First-principles data

We ran PBEsol on Sc6B2InSn (Fm-3m) and found that its ρ is 4.422 g/cc, its avg. NN distance rNN is 2.501 Å, its a is 9.238 Å, its average distance d_avg from Sn to the 12 nearest atoms is 3.266 Å and its average distance d_avg from In to the 12 nearest atoms is 3.266 Å.

We ran r²SCAN on rhombohedral ordered In0.5Ga2.5BN4 (R3m) and found that its ρ is 5.895 g/cc, its avg. NN distance rNN is 1.806 Å, its a is 3.091 Å, its c is 61.00 Å and its avg. 1NN shell distance (N site) is 1.897 Å.

When triclinic ordered Al2Se2.5S0.5 (P1) is calculated with HSE06, the ρ is 3.586 g/cc, the avg. NN distance rNN is 2.345 Å, the a is 6.713 Å, the cell length b is 6.767 Å, the c is 7.298 Å and the average distance d_avg from Se to the 2 nearest atoms is 2.384 Å.

When tetragonal GdPt5Al2 (I4/mmm) is calculated with PBEsol, the ρ is 15.74 g/cc, the avg. NN distance rNN is 2.651 Å, the a is 4.080 Å, the c is 15.04 Å and the mean distance between the gadolinium site and the 12 closest atoms is 2.943 Å. Measurements on it find a = 4.093, c = 15.011 Å (polycrystal, Guinier powder X-ray diffraction).

When cubic HfFeIrIn (F-43m) (-2.4% equibiaxial strain in (110)) is calculated with r²SCAN, the ρ is 14.55 g/cc, the avg. NN distance rNN is 2.676 Å, the smallest first-neighbour distance of iron is 2.673 Å, the longest center-to-vertex distance in the Fe coordination polyhedron is 2.764 Å and the ε⊥ (normal to the (110) plane) is 1.687 %.

When tetragonal CsLiZnO2 (I-4m2) is calculated with r²SCAN, the ρ is 5.185 g/cc, the avg. NN distance rNN is 2.253 Å, the a is 3.569 Å, the c is 11.93 Å and the mean distance between the oxygen site and the 4 closest atoms is 1.997 Å.

When trigonal PdPt2In3 (P-3m1) is calculated with r²SCAN, the ρ is 13.15 g/cc, the avg. NN distance rNN is 2.797 Å, the average distance d_avg from Pd to the 8 nearest atoms is 2.864 Å and the average distance d_avg from Pt to the 8 nearest atoms is 2.839 Å.

When monoclinic ordered Mg0.4Cd0.2Hg0.2Zn0.2S (Cm) is calculated with r²SCAN, the ρ is 4.218 g/cc, the avg. NN distance rNN is 2.425 Å, the a is 13.34 Å, the cell length b is 4.024 Å, the c is 9.884 Å and the β (conventional cell) is 119.3 degrees.